DFT results

crystal, symmetry, functional, ΔEf [eV atom⁻¹], expt.
TiAg, Pm-3m, AM05, 0.15, "TiAg (P4/nmm): formation enthalpy = -3.199 kJ/mol (powder, direct synthesis calorimetry)"